Simulation summary

(100) Er4AgAl12 surface (Im-3m) by r2SCAN → surface energy per unit area 1.33 J/m²
Rb6AlSb3 (P21/m) by r2SCAN → volume 41.0 Å^3/atom; vs experiment: volume = 40.44 Å³/atom (diffraction)
tetragonal BaO2 (I4/mmm) by r2SCAN → volume 16.9 Å^3/atom; vs experiment: volume = 16.33 Å³/atom (diffraction)
ordered Mg0.25Cd0.75Te (Amm2) by G₀W₀@r2SCAN, before the exciton → theoretical G₀W₀ quasiparticle gap (excitonic effects neglected) 2.13 eV
BaMnC (P4/nmm) by r2SCAN with spin-orbit coupling in second variation → orbital magnetic moment of the most magnetic atom (r2SCAN) 0.017 μB
Tl2MoF5 (C2/c) by HSE06 → theoretical bandgap 2.66 eV
ScVO3 (Pnma), gap: own, wavelength: 589, thickness: 500 by r2SCAN+U+rVV10 → theoretical blueshift of the optical absorption onset from the electronic band gap 0.03 eV, theoretical Kane parameter E_p for the transition across the lowest direct bandgap 0.01 eV, 589 nm refractive index 2.11, birefringence at 589 nm 0.287
Ca2FeCoB2 (P-4m2) by r2SCAN (remark: the magnetic order is undecided) → largest atom-resolved magnetic moment 1.02 μB, net magnetization 0.00 T, magnitude of the spin polarization at the Fermi level 0.00 %, min(E_non-FM) − E_FM -4 meV per magnetic atom